Relaxed structures from a DFT study of Rh on Zn's site in ZnSe (F-43m)

They can include metastable forms and reference structures, such as a clean host or a free molecule. Learned potentials proposed many of the starting structures, and made any amorphous part.

A periodic cell (RhSe64Zn63, atomic moments summing to 2.5 μB), relaxed in r2SCAN with forces of up to 0.14 eV/Å left:
128
Lattice="-11.333 0 11.333 0 11.333 11.333 -11.333 11.333 0" pbc="T T T"
Zn -5.663 5.664 0.002
Zn -2.839 0 2.838
Zn -5.665 2.833 2.83
Zn -8.502 5.67 2.831
Zn -11.335 8.496 2.841
Se -4.249 4.246 4.249
Se -7.083 7.081 4.25
Se -9.918 9.915 4.248
Se -12.749 12.748 4.242
Zn -5.667 0.005 5.666
Zn -8.503 2.833 5.668
Zn -2.831 2.833 5.664
Zn -11.331 5.664 5.67
Zn -5.667 5.667 5.666
Zn -0.003 5.665 5.663
Zn -14.165 8.499 5.667
Zn -8.501 8.503 5.665
Zn -11.334 11.335 5.663
Zn -5.666 11.334 5.667
Se -7.084 4.246 7.084
Se -9.915 7.082 7.083
Se -4.25 7.081 7.083
Se -12.749 9.915 7.082
Se -7.083 9.914 7.083
Se -15.583 12.75 7.083
Se -9.917 12.747 7.082
Se -12.75 15.581 7.083
Zn -8.495 0.001 8.494
Zn -11.338 2.835 8.502
Zn -5.669 2.833 8.502
Zn -14.166 5.667 8.5
Zn -8.501 5.667 8.5
Zn -2.831 5.671 8.502
Zn -16.999 8.499 8.501
Zn -11.334 8.5 8.499
Zn -5.665 8.503 8.5
Zn -14.167 11.334 8.499
Zn -8.499 11.335 8.499
Zn -11.333 14.168 8.499
Se -9.916 4.243 9.916
Se -12.748 7.079 9.918
Se -7.083 7.081 9.915
Se -15.583 9.914 9.917
Se -9.916 9.914 9.916
Se -4.248 9.915 9.918
Se -18.424 12.747 9.918
Se -12.749 12.748 9.916
Se -7.082 12.747 9.917
Se -15.582 15.581 9.915
Se -9.916 15.583 9.916
Se -12.748 18.42 9.918
Zn -14.165 2.835 11.328
Zn -8.501 2.836 11.337
Zn -11.334 5.662 11.333
Zn -5.67 5.665 11.33
Zn -19.825 8.496 11.332
Zn -14.166 8.5 11.332
Zn -8.5 8.5 11.333
Zn -2.841 8.497 11.334
Zn -17.002 11.335 11.332
Zn -11.333 11.334 11.333
Zn -5.664 11.335 11.334
Zn -14.167 14.168 11.333
Zn -8.5 14.168 11.332
Zn -11.333 17.004 11.333
Rh -11.331 22.645 11.335
Se -9.917 7.079 12.749
Se -18.418 9.916 12.748
Se -7.082 9.914 12.749
Se -15.584 12.748 12.749
Se -9.916 12.748 12.75
Se -4.242 12.748 12.749
Se -12.749 15.583 12.75
Se -15.589 18.407 12.749
Se -9.918 18.419 12.749
Se -12.75 4.242 12.751
Se -15.583 7.081 12.752
Se -12.75 9.914 12.75
Se -21.241 12.752 12.758
Se -18.414 15.582 12.751
Se -7.083 15.582 12.751
Se -12.766 21.23 12.767
Zn -11.328 2.836 14.165
Zn -14.165 5.667 14.165
Zn -8.5 5.668 14.166
Zn -17.001 8.503 14.165
Zn -11.333 8.5 14.166
Zn -5.668 8.5 14.165
Zn -19.831 11.336 14.168
Zn -14.167 11.335 14.166
Zn -8.5 11.334 14.166
Zn -17.001 14.166 14.167
Zn -11.334 14.168 14.166
Zn -14.167 17.001 14.167
Se -12.751 7.082 15.583
Se -15.583 9.914 15.583
Se -9.917 9.914 15.584
Se -18.414 12.745 15.585
Se -12.749 12.747 15.585
Se -7.083 12.75 15.583
Se -21.248 15.582 15.585
Se -15.582 15.58 15.583
Se -9.915 15.582 15.583
Se -18.416 18.413 15.583
Se -12.748 18.406 15.59
Se -15.589 21.244 15.59
Zn -14.166 8.503 17.001
Zn -8.501 8.499 16.998
Zn -11.332 11.335 17.002
Zn -19.832 14.166 16.998
Zn -14.168 14.167 17.001
Zn -17 17 16.999
Se -12.748 9.916 18.418
Se -15.583 12.745 18.416
Se -9.917 12.748 18.424
Se -18.416 15.58 18.417
Se -12.751 15.581 18.415
Se -21.25 18.407 18.41
Se -15.583 18.413 18.416
Se -18.41 21.245 18.41
Zn -11.332 8.497 19.825
Zn -14.167 11.336 19.833
Zn -16.998 14.166 19.831
Zn -19.832 17.001 19.832
Se -12.757 12.752 21.244
Se -15.584 15.582 21.248
Se -21.232 21.23 21.233
Se -18.409 18.406 21.251

A periodic cell (RhSe64Zn63, charge +2, atomic moments summing to 0.8 μB), relaxed in r2SCAN:
128
Lattice="-11.333 0 11.333 0 11.333 11.333 -11.333 11.333 0" pbc="T T T"
Zn -2.869 2.85 0.028
Zn -5.669 5.671 0.013
Zn -8.472 8.498 0.049
Zn -5.684 2.855 2.841
Zn -8.493 5.669 2.84
Zn -2.838 5.663 2.835
Zn -5.646 8.48 2.847
Zn -2.873 0.074 2.869
Zn -0.038 2.85 2.865
Zn -11.285 8.497 2.865
Zn -8.433 11.282 2.902
Se -4.25 4.247 4.248
Se -7.081 7.078 4.252
Se -9.909 9.916 4.278
Se -12.743 12.745 4.272
Zn -8.492 2.856 5.648
Zn -2.849 8.481 5.645
Zn -5.668 0.03 5.666
Zn -2.844 2.855 5.683
Zn -11.321 5.671 5.664
Zn -5.667 5.666 5.666
Zn -0.016 5.671 5.666
Zn -14.16 8.509 5.682
Zn -8.486 8.479 5.688
Zn -11.327 11.331 5.706
Zn -5.668 11.313 5.665
Zn -8.501 14.164 5.683
Se -7.085 4.247 7.084
Se -9.92 7.076 7.093
Se -4.253 7.079 7.081
Se -12.75 9.912 7.094
Se -7.089 9.913 7.089
Se -15.578 12.748 7.089
Se -9.914 12.755 7.093
Se -12.747 15.586 7.091
Zn -2.903 11.289 8.429
Zn -8.465 0.075 8.459
Zn -11.305 2.853 8.461
Zn -5.651 2.855 8.489
Zn -14.164 5.68 8.502
Zn -8.498 5.664 8.495
Zn -2.841 5.67 8.492
Zn -16.985 8.51 8.507
Zn -11.329 8.503 8.509
Zn -5.688 8.482 8.485
Zn -0.052 8.499 8.467
Zn -14.158 11.339 8.509
Zn -8.507 11.33 8.505
Zn -11.336 14.168 8.508
Zn -5.686 14.165 8.498
Zn -8.509 17.001 8.507
Se -9.93 4.231 9.925
Se -12.75 7.081 9.916
Se -7.095 7.077 9.918
Se -15.573 9.912 9.917
Se -9.919 9.916 9.917
Se -4.276 9.92 9.908
Se -18.396 12.745 9.924
Se -12.748 12.752 9.918
Se -7.095 12.755 9.912
Se -15.576 15.586 9.919
Se -9.917 15.588 9.916
Se -12.744 18.424 9.921
Rh -11.335 0.037 11.332
Zn -8.472 2.847 11.295
Zn -11.335 5.687 11.332
Zn -5.667 5.671 11.317
Zn -14.157 8.503 11.337
Zn -8.512 8.503 11.326
Zn -2.863 8.501 11.281
Zn -16.961 11.331 11.339
Zn -11.334 11.336 11.332
Zn -5.709 11.332 11.326
Zn -14.158 14.167 11.33
Zn -8.51 14.168 11.335
Zn -11.333 16.987 11.333
Se -12.741 4.231 12.736
Se -15.573 7.076 12.746
Se -9.918 7.081 12.748
Se -12.749 9.917 12.747
Se -7.096 9.912 12.747
Se -4.272 12.746 12.74
Se -9.92 12.752 12.746
Se -12.751 15.587 12.749
Se -7.092 15.586 12.746
Se -15.574 18.435 12.748
Se -9.922 18.423 12.746
Se -12.71 21.309 12.718
Se -18.39 9.917 12.758
Se -21.233 12.667 12.77
Se -15.574 12.755 12.752
Se -18.423 15.572 12.755
Zn -8.506 5.68 14.16
Zn -11.34 8.503 14.154
Zn -5.685 8.51 14.157
Zn -14.162 11.33 14.159
Zn -8.511 11.339 14.155
Zn -16.984 14.164 14.165
Zn -11.331 14.168 14.156
Zn -14.16 17.001 14.158
Se -12.748 7.077 15.572
Se -15.578 9.913 15.577
Se -9.919 9.913 15.57
Se -7.09 12.748 15.575
Se -18.403 12.761 15.596
Se -12.754 12.755 15.571
Se -21.243 15.573 15.578
Se -15.582 15.595 15.578
Se -9.921 15.586 15.575
Se -18.419 18.419 15.581
Se -12.751 18.433 15.573
Se -15.577 21.249 15.574
Zn -8.51 8.51 16.981
Zn -11.34 11.333 16.957
Zn -14.168 14.165 16.98
Zn -17.001 17.006 16.998
Se -12.759 9.92 18.388
Se -9.926 12.747 18.393
Se -15.601 12.763 18.399
Se -18.421 15.595 18.418
Se -12.761 15.578 18.415
Se -21.251 18.435 18.425
Se -15.585 18.42 18.415
Se -18.425 21.249 18.422
Se -12.77 12.679 21.225
Se -15.583 15.576 21.239
Se -18.427 18.435 21.249
Se -21.285 21.309 21.287

A periodic cell (RhSe27Zn26, charge +3), relaxed in HSE06:
54
Lattice="-8.4998 0 8.4998 0 8.4998 8.4998 -8.4998 8.4998 0" pbc="T T T"
Zn -2.897 2.886 0.107
Zn -5.608 5.608 0.073
Zn -5.676 2.863 2.829
Zn -2.859 5.671 2.841
Zn -2.921 0.104 2.9
Zn -0.119 2.885 2.876
Zn -8.433 5.609 2.89
Zn -5.626 8.418 2.873
Se -4.258 4.245 4.243
Se -7.104 7.088 4.256
Se -9.92 9.899 4.27
Zn -5.599 0.104 5.581
Zn -8.399 2.885 5.606
Zn -0.091 5.608 5.59
Zn -5.663 5.671 5.639
Zn -2.89 8.414 5.612
Zn -2.844 2.859 5.654
Zn -11.314 5.668 5.686
Zn -8.508 8.497 5.696
Zn -5.692 11.3 5.676
Se -7.097 4.273 7.08
Se -9.924 7.077 7.076
Se -4.281 7.088 7.084
Se -12.728 9.9 7.079
Se -7.098 9.909 7.08
Se -9.912 12.736 7.088
Zn -5.623 2.886 8.378
Zn -2.913 5.608 8.404
Zn -8.51 5.705 8.491
Zn -11.303 8.497 8.493
Zn -5.717 8.498 8.49
Zn -8.508 11.304 8.492
Rh -8.5 16.886 8.5
Se -15.694 9.832 9.799
Se -9.92 4.273 9.905
Se -12.739 7.088 9.898
Se -7.094 7.077 9.908
Se -9.92 9.909 9.904
Se -4.291 9.901 9.906
Se -12.766 12.722 9.925
Se -7.106 12.738 9.896
Se -9.919 15.62 9.89
Zn -5.704 5.67 11.297
Zn -8.511 8.498 11.286
Zn -11.324 11.3 11.309
Se -9.914 7.088 12.725
Se -12.757 9.922 12.744
Se -7.096 9.9 12.713
Se -15.575 12.722 12.734
Se -12.758 15.538 12.742
Se -9.942 12.722 12.751
Se -12.749 12.721 15.559
Se -15.602 15.619 15.588
Se -9.812 9.816 15.697

A periodic cell (RhSe27Zn26, charge +2, net moment 1 μB), relaxed in HSE06:
54
Lattice="-8.4998 0 8.4998 0 8.4998 8.4998 -8.4998 8.4998 0" pbc="T T T"
Zn -5.639 5.65 0.056
Zn -2.837 5.626 2.821
Zn -2.887 0.093 2.869
Zn -0.058 2.845 2.862
Zn -8.448 5.649 2.865
Zn -5.601 8.414 2.901
Se -4.257 4.232 4.244
Se -7.086 7.068 4.277
Se -9.913 9.902 4.271
Zn -5.633 0.094 5.613
Zn -0.074 5.652 5.621
Zn -2.914 8.424 5.585
Zn -2.84 2.851 5.661
Zn -5.679 5.626 5.665
Zn -11.326 5.674 5.675
Zn -8.503 8.489 5.691
Zn -5.692 11.318 5.674
Se -7.11 4.216 7.089
Se -9.919 7.067 7.082
Se -4.289 7.073 7.07
Se -12.731 9.902 7.087
Se -7.096 9.912 7.081
Se -9.914 12.746 7.086
Zn -5.643 2.843 8.442
Zn -2.877 5.653 8.425
Rh -8.508 0.028 8.494
Zn -8.51 5.669 8.491
Zn -11.311 8.489 8.498
Zn -5.707 8.492 8.487
Zn -8.507 11.319 8.493
Zn -2.88 11.344 8.53
Se -9.911 4.216 9.892
Se -12.725 7.068 9.915
Se -7.099 7.069 9.902
Se -15.576 9.793 9.927
Se -9.92 9.912 9.904
Se -4.285 9.904 9.897
Se -12.754 12.746 9.915
Se -7.1 12.746 9.902
Se -9.872 15.645 9.866
Zn -5.694 5.675 11.306
Zn -8.514 8.492 11.293
Zn -11.327 11.318 11.308
Zn -5.677 11.351 11.323
Se -9.93 7.072 12.711
Se -12.761 9.938 12.74
Se -7.104 9.905 12.715
Se -15.583 12.746 12.747
Se -9.939 12.748 12.733
Se -12.759 15.568 12.741
Zn -8.472 11.346 14.117
Se -9.943 9.808 15.554
Se -12.766 12.748 15.564
Se -15.636 15.646 15.628

A periodic cell (RhSe27Zn26, charge +1, net moment 2 μB), relaxed in HSE06:
54
Lattice="-8.4998 0 8.4998 0 8.4998 8.4998 -8.4998 8.4998 0" pbc="T T T"
Rh -8.49 8.482 0.008
Zn -5.646 5.636 0.054
Zn -2.82 0.042 2.822
Zn -5.651 2.817 2.845
Zn -2.845 5.673 2.839
Zn -5.655 8.505 2.849
Zn -8.443 5.632 2.862
Se -9.901 9.908 4.247
Se -4.25 4.239 4.25
Se -7.075 7.086 4.253
Zn -0.06 5.633 5.637
Zn -5.681 0.042 5.675
Zn -2.85 2.816 5.654
Zn -8.479 2.873 5.653
Zn -11.325 5.689 5.676
Zn -5.656 5.672 5.659
Zn -8.493 8.5 5.674
Zn -5.669 11.332 5.672
Se -7.083 4.266 7.084
Se -9.915 7.09 7.086
Se -4.246 7.088 7.077
Se -12.758 9.906 7.1
Se -7.079 9.912 7.081
Se -9.923 12.709 7.076
Zn -2.853 5.638 8.442
Zn -11.34 2.869 8.518
Zn -5.657 2.873 8.478
Zn -8.5 5.688 8.5
Zn -11.329 8.5 8.507
Zn -5.672 8.5 8.492
Zn -8.5 11.314 8.499
Se -9.916 4.266 9.916
Se -12.754 7.087 9.923
Se -7.083 7.09 9.915
Se -15.588 9.927 9.923
Se -9.92 9.912 9.919
Se -4.241 9.907 9.901
Se -7.076 12.71 9.924
Se -12.743 12.761 9.926
Se -9.859 15.542 9.87
Zn -5.674 5.69 11.324
Zn -8.507 8.5 11.325
Zn -11.329 11.332 11.329
Zn -8.524 2.878 11.35
Se -9.924 7.086 12.747
Se -9.927 12.76 12.747
Se -12.747 9.931 12.752
Se -7.098 9.908 12.753
Se -15.57 12.761 12.756
Se -12.748 15.598 12.75
Zn -11.339 8.506 14.156
Se -9.902 9.919 15.588
Se -12.752 12.76 15.575
Se -15.639 15.54 15.629

A periodic cell (RhSe27Zn26, net moment 3 μB), relaxed in HSE06:
54
Lattice="-8.4998 0 8.4998 0 8.4998 8.4998 -8.4998 8.4998 0" pbc="T T T"
Zn -2.841 0.014 2.84
Zn -5.667 2.842 2.833
Zn -8.497 5.662 2.846
Se -4.249 4.251 4.251
Se -7.082 7.083 4.25
Se -9.916 9.916 4.252
Zn -5.66 0.014 5.659
Zn -8.498 2.839 5.668
Zn -2.833 2.842 5.666
Zn -11.33 5.672 5.669
Zn -5.667 5.674 5.666
Zn -8.5 8.506 5.666
Se -7.082 4.25 7.083
Se -9.915 7.083 7.085
Se -4.249 7.083 7.083
Se -12.747 9.916 7.083
Se -7.084 9.916 7.085
Se -9.916 12.751 7.084
Zn -11.331 2.838 8.502
Zn -5.667 2.841 8.496
Zn -14.154 5.662 8.503
Zn -8.5 5.672 8.499
Zn -2.845 5.664 8.496
Zn -11.333 8.506 8.5
Zn -5.667 8.506 8.499
Zn -8.5 11.341 8.499
Rh -8.496 16.969 8.504
Se -9.915 4.25 9.917
Se -12.748 7.083 9.918
Se -7.083 7.084 9.916
Se -15.569 9.929 9.93
Se -9.914 9.916 9.916
Se -4.251 9.916 9.917
Se -12.753 12.744 9.919
Se -7.082 12.75 9.917
Se -9.943 15.553 9.945
Zn -8.502 2.841 11.333
Zn -11.333 5.674 11.333
Zn -5.669 5.673 11.33
Zn -14.161 8.508 11.337
Zn -8.501 8.506 11.333
Zn -11.332 11.337 11.333
Se -7.082 9.916 12.749
Se -15.579 12.744 12.746
Se -9.916 7.083 12.751
Se -12.748 9.92 12.751
Se -9.919 12.743 12.755
Se -12.749 15.58 12.75
Zn -8.503 5.664 14.154
Zn -11.335 8.509 14.164
Zn -14.166 11.337 14.167
Se -9.925 9.925 15.575
Se -12.743 12.743 15.581
Se -15.554 15.553 15.556

A periodic cell (RhSe27Zn26, charge -1, net moment 2 μB), relaxed in HSE06 with forces of up to 0.11 eV/Å left:
54
Lattice="-8.4998 0 8.4998 0 8.4998 8.4998 -8.4998 8.4998 0" pbc="T T T"
Zn -5.618 8.458 2.882
Se -9.91 9.904 4.246
Se -4.248 4.228 4.252
Se -7.079 7.047 4.263
Zn -2.881 8.461 5.618
Zn -5.686 5.627 5.691
Zn -8.493 8.495 5.66
Zn -11.324 11.323 5.676
Se -7.092 4.185 7.096
Se -4.257 7.049 7.084
Se -9.909 7.066 7.089
Se -12.754 9.904 7.09
Se -7.082 9.916 7.085
Se -9.917 12.759 7.082
Rh -8.505 0.289 8.495
Zn -8.5 5.633 8.5
Zn -11.339 8.494 8.506
Zn -5.659 8.496 8.494
Zn -8.499 11.356 8.5
Zn -11.281 14.221 8.538
Zn -14.163 11.302 8.556
Se -9.903 4.185 9.908
Se -12.737 7.047 9.92
Se -7.087 7.068 9.912
Se -9.915 9.917 9.917
Se -4.242 9.905 9.913
Se -12.73 12.771 9.905
Se -7.079 12.759 9.92
Se -9.857 15.656 9.862
Se -15.461 9.9 10.041
Zn -11.309 5.627 11.312
Zn -8.506 8.496 11.34
Zn -16.945 11.303 11.339
Zn -5.675 11.324 11.324
Zn -11.337 11.354 11.336
Zn -14.158 14.166 11.341
Zn -8.536 14.221 11.284
Zn -11.298 16.966 11.299
Se -9.916 7.049 12.741
Se -12.749 9.925 12.75
Se -9.906 12.773 12.729
Se -12.75 15.598 12.75
Se -7.086 9.905 12.755
Se -15.593 12.772 12.77
Zn -8.551 11.309 14.157
Zn -14.163 11.353 14.162
Zn -16.962 14.221 14.217
Zn -11.343 14.166 14.157
Zn -14.201 16.966 14.201
Se -10.045 9.918 15.452
Se -12.77 12.773 15.594
Se -15.638 15.656 15.642
Zn -11.34 11.309 16.946
Zn -14.216 14.221 16.963

A periodic cell (RhSe27Zn26, charge -2, net moment 1 μB), relaxed in HSE06:
54
Lattice="-8.4998 0 8.4998 0 8.4998 8.4998 -8.4998 8.4998 0" pbc="T T T"
Zn -11.257 8.475 2.781
Zn -8.47 11.327 2.928
Zn -5.593 8.418 2.984
Se -4.234 4.26 4.242
Se -7.087 7.031 4.313
Se -9.942 9.923 4.301
Zn -2.838 2.876 5.714
Zn -5.621 5.667 5.716
Zn -8.496 8.508 5.681
Se -7.128 4.272 7.021
Se -12.779 9.888 7.016
Se -9.934 7.085 7.098
Se -4.199 7.089 7.103
Se -7.072 9.935 7.087
Se -9.917 12.812 7.103
Zn -6.47 2.096 7.931
Rh -8.212 0.489 8.541
Zn -8.498 5.655 8.502
Zn -11.384 8.532 8.495
Zn -5.641 8.507 8.489
Zn -8.509 11.376 8.489
Zn -11.296 14.227 8.678
Se -12.842 12.703 9.738
Se -9.787 15.746 9.819
Se -9.88 4.205 9.929
Se -12.738 7.066 9.934
Se -7.079 7.088 9.906
Se -9.94 9.942 9.898
Se -4.218 9.931 9.902
Se -7.078 12.791 9.902
Se -15.325 10.03 10.297
Zn -11.452 11.432 11.23
Zn -14.105 14.089 11.24
Zn -11.287 5.66 11.314
Zn -8.507 8.531 11.31
Zn -5.66 11.357 11.299
Zn -8.55 14.274 11.26
Se -9.964 12.804 12.641
Se -9.899 7.088 12.742
Se -7.076 9.94 12.717
Se -12.73 15.559 12.662
Se -12.687 9.945 12.791
Se -15.571 12.825 12.8
Zn -8.586 11.404 14.072
Zn -11.336 14.184 14.131
Zn -14.151 16.931 14.087
Zn -11.289 8.54 14.19
Zn -14.146 11.368 14.151
Zn -16.945 14.268 14.244
Se -9.868 9.94 15.505
Se -12.733 12.777 15.591
Se -15.591 15.722 15.62
Zn -11.272 11.306 16.928
Zn -14.204 14.248 16.938

A periodic cell (RhSe27Zn26, charge -3), relaxed in HSE06:
54
Lattice="-8.4998 0 8.4998 0 8.4998 8.4998 -8.4998 8.4998 0" pbc="T T T"
Zn -2.703 0.012 2.7
Zn -5.716 2.903 2.839
Zn -0.017 2.917 2.932
Zn -5.669 8.535 2.903
Se -4.259 4.295 4.258
Se -7.102 7.067 4.263
Se -9.955 9.955 4.295
Zn -2.844 2.903 5.712
Zn -5.718 5.677 5.715
Zn -8.497 8.517 5.657
Zn -2.906 8.539 5.671
Zn -8.079 2.074 6.289
Se -12.715 9.845 6.998
Se -7.072 4.255 7.097
Se -9.908 7.075 7.083
Se -4.264 7.068 7.101
Se -7.077 9.951 7.075
Se -9.903 12.825 7.09
Zn -6.283 2.07 8.093
Rh -8.227 0.456 8.225
Zn -8.484 5.634 8.483
Zn -11.322 8.521 8.5
Zn -5.662 8.518 8.494
Zn -8.501 11.387 8.497
Zn -2.933 11.414 8.512
Zn -11.287 14.256 8.654
Se -9.725 15.792 9.724
Se -12.769 12.679 9.764
Se -9.941 4.272 9.94
Se -12.77 7.124 9.923
Se -7.083 7.079 9.91
Se -9.915 9.95 9.915
Se -7.093 12.826 9.901
Se -4.295 9.954 9.954
Se -15.629 9.947 10.221
Zn -14.068 14.095 11.21
Zn -11.334 5.728 11.332
Zn -8.503 8.524 11.324
Zn -11.328 11.539 11.332
Zn -8.663 14.252 11.287
Se -12.593 15.503 12.595
Se -6.994 9.844 12.716
Se -12.734 9.984 12.733
Se -9.925 7.125 12.77
Se -9.757 12.67 12.778
Se -15.556 12.849 12.764
Zn -14.019 16.843 14.019
Zn -14.146 11.388 14.14
Zn -11.212 14.087 14.066
Zn -16.93 14.276 14.216
Se -15.525 15.701 15.523
Se -10.216 9.953 15.622
Se -12.768 12.846 15.555
Zn -14.22 14.275 16.926

A periodic cell (RhSe27Zn26, charge +1), relaxed in HSE06:
54
Lattice="-8.4998 0 8.4998 0 8.4998 8.4998 -8.4998 8.4998 0" pbc="T T T"
Zn -5.693 5.729 0.04
Zn -2.831 0.082 2.83
Zn -2.799 5.56 2.801
Zn -8.461 5.73 2.809
Zn -8.461 11.307 2.872
Zn -5.526 8.371 2.976
Se -4.248 4.212 4.252
Se -7.062 7.039 4.311
Se -9.892 9.907 4.279
Zn -2.964 8.382 5.534
Zn -5.671 0.082 5.667
Zn -5.697 5.559 5.702
Zn -11.334 5.693 5.666
Zn -0.043 5.729 5.689
Zn -8.487 8.487 5.696
Zn -11.324 11.339 5.678
Zn -5.685 11.356 5.685
Se -7.117 4.14 7.118
Se -4.305 7.044 7.064
Se -9.903 7.06 7.097
Se -12.723 9.907 7.108
Se -7.085 9.922 7.088
Se -9.907 12.761 7.09
Rh -8.493 0.325 8.507
Zn -8.5 5.632 8.5
Zn -2.808 5.728 8.455
Zn -11.306 8.487 8.512
Zn -5.693 8.489 8.488
Zn -14.133 11.303 8.54
Zn -8.499 11.341 8.501
Zn -2.868 11.306 8.455
Se -9.795 15.754 9.794
Se -9.88 4.14 9.883
Se -12.691 7.04 9.937
Se -7.095 7.062 9.903
Se -9.913 9.922 9.913
Se -4.274 9.911 9.893
Se -12.721 12.794 9.914
Se -7.09 12.764 9.911
Se -15.431 9.754 10.075
Zn -5.667 5.694 11.332
Zn -8.511 8.489 11.304
Zn -5.676 11.342 11.321
Zn -11.316 11.356 11.313
Se -9.935 7.043 12.692
Se -7.106 9.911 12.722
Se -9.919 12.798 12.717
Se -12.75 15.62 12.749
Se -12.748 9.973 12.751
Se -15.583 12.795 12.78
Zn -8.542 11.311 14.124
Se -10.059 9.766 15.433
Se -12.78 12.796 15.584
Se -15.705 15.755 15.705

A periodic cell (RhSe27Zn26, charge +3), relaxed in DD-RSH-CAM:
54
Lattice="-8.4998 0 8.4998 0 8.4998 8.4998 -8.4998 8.4998 0" pbc="T T T"
Zn -2.895 2.885 0.107
Zn -5.605 5.606 0.074
Zn -5.678 2.864 2.827
Zn -2.859 5.671 2.842
Zn -2.925 0.11 2.904
Zn -0.12 2.884 2.875
Zn -8.433 5.607 2.893
Zn -5.627 8.42 2.872
Se -4.258 4.245 4.243
Se -7.104 7.091 4.256
Se -9.918 9.899 4.273
Zn -5.596 0.11 5.577
Zn -8.4 2.883 5.608
Zn -0.093 5.606 5.587
Zn -5.663 5.671 5.638
Zn -2.888 8.417 5.614
Zn -2.842 2.859 5.657
Zn -11.313 5.666 5.687
Zn -8.506 8.495 5.698
Zn -5.692 11.299 5.675
Se -7.099 4.276 7.081
Se -9.924 7.077 7.075
Se -4.282 7.091 7.084
Se -12.725 9.9 7.082
Se -7.098 9.91 7.079
Se -9.909 12.738 7.091
Zn -5.623 2.885 8.376
Zn -2.916 5.606 8.402
Zn -8.51 5.706 8.491
Zn -11.301 8.495 8.494
Zn -5.719 8.496 8.489
Zn -8.508 11.301 8.493
Rh -8.499 16.879 8.501
Se -15.704 9.821 9.788
Se -9.919 4.276 9.903
Se -12.739 7.091 9.898
Se -7.093 7.077 9.908
Se -9.92 9.91 9.904
Se -4.295 9.902 9.903
Se -12.767 12.722 9.927
Se -7.108 12.741 9.893
Se -9.915 15.629 9.885
Zn -5.705 5.668 11.296
Zn -8.512 8.496 11.284
Zn -11.325 11.299 11.31
Se -9.914 7.091 12.724
Se -12.757 9.923 12.744
Se -7.099 9.901 12.71
Se -15.573 12.721 12.733
Se -12.758 15.533 12.742
Se -9.944 12.721 12.752
Se -12.748 12.72 15.557
Se -15.607 15.628 15.593
Se -9.801 9.804 15.708

A periodic cell (RhSe27Zn26, charge +2, net moment 1 μB), relaxed in DD-RSH-CAM:
54
Lattice="-8.4998 0 8.4998 0 8.4998 8.4998 -8.4998 8.4998 0" pbc="T T T"
Zn -5.639 5.652 0.057
Zn -2.833 5.62 2.819
Zn -2.887 0.098 2.869
Zn -0.053 2.84 2.86
Zn -8.446 5.65 2.866
Zn -5.595 8.409 2.907
Se -4.257 4.231 4.244
Se -7.085 7.068 4.281
Se -9.912 9.904 4.274
Zn -5.633 0.098 5.613
Zn -0.074 5.654 5.621
Zn -2.919 8.422 5.58
Zn -2.837 2.852 5.664
Zn -5.681 5.62 5.668
Zn -11.326 5.674 5.675
Zn -8.503 8.488 5.692
Zn -5.693 11.32 5.675
Se -7.113 4.211 7.091
Se -9.92 7.067 7.081
Se -4.292 7.074 7.07
Se -12.728 9.903 7.089
Se -7.096 9.913 7.081
Se -9.911 12.75 7.088
Zn -5.645 2.838 8.447
Zn -2.877 5.655 8.424
Rh -8.507 0.033 8.494
Zn -8.509 5.667 8.491
Zn -11.309 8.488 8.498
Zn -5.708 8.49 8.487
Zn -8.507 11.318 8.494
Zn -2.877 11.339 8.524
Se -9.908 4.212 9.888
Se -12.721 7.068 9.915
Se -7.098 7.068 9.902
Se -15.576 9.779 9.928
Se -9.92 9.913 9.903
Se -4.287 9.906 9.895
Se -12.754 12.748 9.915
Se -7.103 12.75 9.9
Se -9.863 15.656 9.859
Zn -5.694 5.674 11.306
Zn -8.514 8.49 11.292
Zn -11.326 11.32 11.307
Zn -5.678 11.352 11.321
Se -9.931 7.073 12.707
Se -12.762 9.945 12.739
Se -7.106 9.907 12.712
Se -15.583 12.749 12.747
Se -9.94 12.751 12.733
Se -12.76 15.57 12.741
Zn -8.479 11.341 14.119
Se -9.943 9.796 15.553
Se -12.767 12.751 15.564
Se -15.644 15.657 15.636

A periodic cell (RhSe27Zn26, charge +1, net moment 2 μB), relaxed in DD-RSH-CAM with forces of up to 0.14 eV/Å left:
54
Lattice="-8.4998 0 8.4998 0 8.4998 8.4998 -8.4998 8.4998 0" pbc="T T T"
Zn -5.646 5.639 0.05
Rh -8.491 8.486 0.007
Zn -2.817 0.044 2.819
Zn -5.655 2.817 2.841
Zn -2.845 5.675 2.839
Zn -8.447 5.635 2.861
Se -7.076 7.088 4.25
Se -9.899 9.91 4.244
Se -4.249 4.236 4.25
Zn -0.055 5.636 5.638
Zn -5.684 0.044 5.679
Zn -2.846 2.816 5.657
Zn -8.486 2.867 5.662
Zn -11.324 5.685 5.677
Zn -5.656 5.674 5.659
Zn -8.492 8.5 5.673
Zn -5.667 11.331 5.67
Se -7.081 4.265 7.082
Se -9.914 7.09 7.086
Se -4.244 7.09 7.077
Se -12.76 9.908 7.102
Se -7.078 9.913 7.08
Se -9.92 12.716 7.079
Zn -2.853 5.641 8.447
Zn -11.332 2.863 8.511
Zn -5.665 2.868 8.485
Zn -8.5 5.683 8.5
Zn -11.329 8.499 8.507
Zn -5.671 8.5 8.492
Zn -8.5 11.313 8.499
Se -9.919 4.265 9.919
Se -12.756 7.09 9.923
Se -7.084 7.09 9.914
Se -15.592 9.917 9.917
Se -9.921 9.913 9.92
Se -4.239 9.909 9.898
Se -7.079 12.716 9.921
Se -12.745 12.759 9.923
Se -9.862 15.542 9.873
Zn -8.517 2.872 11.341
Zn -5.675 5.687 11.323
Zn -14.159 8.51 11.345
Zn -8.508 8.499 11.325
Zn -11.33 11.332 11.331
Se -9.924 7.088 12.75
Se -9.925 12.758 12.749
Se -12.747 9.927 12.752
Se -7.1 9.911 12.755
Se -15.572 12.759 12.754
Se -12.748 15.601 12.75
Zn -11.336 8.511 14.16
Se -9.899 9.911 15.592
Se -12.751 12.758 15.577
Se -15.636 15.541 15.627
